Simulation summary

1. Ru3Rh (Pm-3m): DFT-PBEsol density of states within about 0.4 eV of the Fermi energy 1.016 states/eV per atom, shear modulus (VRH average) 220.5 GPa, VRH Young's modulus 542.0 GPa, maximum phonon frequency at Γ (simulation cell) 182.7 cm⁻¹, Hill-averaged Poisson ratio 0.229, longitudinal sound speed in the polycrystalline material 7.056 km/s
2. fcc copper: DFT (LDA) density of states within about 0.4 eV of the Fermi energy 0.318 states/eV per atom
3. hexagonal CaIn2 (P63/mmc, No. 194): DFT-PBEsol density of states within about 0.4 eV of the Fermi energy 0.183 states/eV per atom
4. Mg4Ag4Sb3As (P-43m): DFT (r2SCAN) density of states within about 0.4 eV of the Fermi energy 0.107 states/eV per atom
5. α-aluminium: DFT (LDA) density of states within about 0.4 eV of the Fermi energy 0.403 states/eV per atom, direction-averaged Drude plasma frequency 12.58 eV, orientation-averaged ρλ product 4.933 10⁻¹⁶ Ω m² [measured: plasma energy = 14.75 eV (fcc, optical), product of resistivity and mean free path = 7.6 10⁻¹⁶ Ω m² (single crystal, by Fuchs' model, residual resistivity against thickness)]
6. tetragonal ZrTiN2 (P4/mmm, No. 123), 1 + 1 superlattice: DFT-PBE density of states within about 0.4 eV of the Fermi energy 0.434 states/eV per atom, direction-averaged Drude plasma frequency 7.561 eV, free-carrier plasma energy in the ab plane 7.554 eV, Drude plasma frequency for light polarized along c 7.573 eV, orientation-averaged ρλ product 6.515 10⁻¹⁶ Ω m², in-plane ρλ product 6.573 10⁻¹⁶ Ω m²
7. hexagonal MgAl7 (P-6m2, No. 187): DFT-PBE density of states within about 0.4 eV of the Fermi energy 0.387 states/eV per atom
8. cubic Sr3La (Pm-3m, No. 221): DFT (LDA) density of states within about 0.4 eV of the Fermi energy 1.798 states/eV per atom
9. pyrite-type SiP2 (Pa-3): DFT-PBEsol density of states within about 0.4 eV of the Fermi energy 0.135 states/eV per atom
10. tetragonal TiNbC2 (P4/mmm, No. 123), 1 + 1 superlattice: DFT-PBEsol density of states within about 0.4 eV of the Fermi energy 0.313 states/eV per atom, direction-averaged Drude plasma frequency 5.932 eV, free-carrier plasma energy in the ab plane 5.885 eV, Drude plasma frequency for light polarized along c 6.025 eV, orientation-averaged ρλ product 9.616 10⁻¹⁶ Ω m², in-plane ρλ product 9.689 10⁻¹⁶ Ω m²
11. hexagonal Li7Zn (P-6m2, No. 187): revTPSS density of states within about 0.4 eV of the Fermi energy 0.417 states/eV per atom
12. rock-salt lutetium monosulfide: DFT-PBE density of states within about 0.4 eV of the Fermi energy 0.379 states/eV per atom
13. trigonal TaNbC (P-3m1, No. 164), 2 + 2 superlattice: DFT (r2SCAN) density of states within about 0.4 eV of the Fermi energy 0.322 states/eV per atom, shear modulus (VRH average) 132.4 GPa, VRH Young's modulus 338.1 GPa, C11 461.3 GPa, C12 161.4 GPa, C13 134.8 GPa
14. TaAl2B6 (R-3m): DFT-PBE density of states within about 0.4 eV of the Fermi energy 0.157 states/eV per atom
15. rock-salt scandium mononitride (Fm-3m, No. 225): DFT (LDA) density of states within about 0.4 eV of the Fermi energy 0.044 states/eV per atom
16. tetragonal In2AsN (P-4m2, No. 115): DFT-PBE (remark: doubtful) density of states within about 0.4 eV of the Fermi energy 0.166 states/eV per atom
17. Pt3Al (I4/mcm): DFT (LDA) density of states within about 0.4 eV of the Fermi energy 0.521 states/eV per atom
18. tetragonal TiSiRu2 (P4/mmm, No. 123): revPBE density of states within about 0.4 eV of the Fermi energy 0.102 states/eV per atom
19. RuB2-type osmium diboride: r2SCAN+rVV10 density of states within about 0.4 eV of the Fermi energy 0.199 states/eV per atom
20. cubic Sc4S3N (Pm-3m, No. 221): DFT (LDA) density of states within about 0.4 eV of the Fermi energy 0.369 states/eV per atom, maximum phonon frequency at Γ (simulation cell) 415.4 cm⁻¹
21. fcc iridium (Fm-3m, No. 225): DFT-PBE density of states within about 0.4 eV of the Fermi energy 0.989 states/eV per atom
22. CsCl-type RuSi (Pm-3m): DFT-PBE density of states within about 0.4 eV of the Fermi energy 0.152 states/eV per atom
23. fcc elemental silver: WC+SOC density of states within about 0.4 eV of the Fermi energy 0.292 states/eV per atom
24. tetragonal Al3In (I4/mmm, No. 139): rSCAN density of states within about 0.4 eV of the Fermi energy 0.396 states/eV per atom, mixing energy relative to In and Al in the I4/mmm structure 174.1 meV per atom
25. θ-TaN (P-6m2): DFT (LDA) density of states within about 0.4 eV of the Fermi energy 0.062 states/eV per atom
26. cubic Nb6SnPb (Pm-3, No. 200): DFT-PBEsol (remark: doubtful) density of states within about 0.4 eV of the Fermi energy 1.029 states/eV per atom
27. B1 zirconium mononitride: DFT (r2SCAN) density of states within about 0.4 eV of the Fermi energy 0.320 states/eV per atom
28. Na (C2/m): MS2 density of states within about 0.4 eV of the Fermi energy 0.464 states/eV per atom
29. rock-salt ZnTe (Fm-3m): DFT (r2SCAN) density of states within about 0.4 eV of the Fermi energy 0.427 states/eV per atom, relative energy vs. the wurtzite polymorph 341.0 meV per atom
30. cubic Au2Al3Ga (Pn-3m, No. 224): DFT-PBEsol density of states within about 0.4 eV of the Fermi energy 0.295 states/eV per atom, shear modulus (VRH average) 38.22 GPa, VRH Young's modulus 102.8 GPa, maximum phonon frequency at Γ (simulation cell) 298.7 cm⁻¹, E_mix (ref. AuGa2 and AuAl2, both Fm-3m) 6.135 meV per atom, Hill-averaged Poisson ratio 0.345
31. cubic TiVRu2 (Fm-3m, No. 225): LAK (remark: doubtful) density of states within about 0.4 eV of the Fermi energy 0.822 states/eV per atom
32. Y3ZrB8 (P6/mmm): DFT-PBEsol density of states within about 0.4 eV of the Fermi energy 0.271 states/eV per atom, shear modulus (VRH average) 176.2 GPa, VRH Young's modulus 403.1 GPa, C11 419.6 GPa, C12 47.57 GPa, C13 100.3 GPa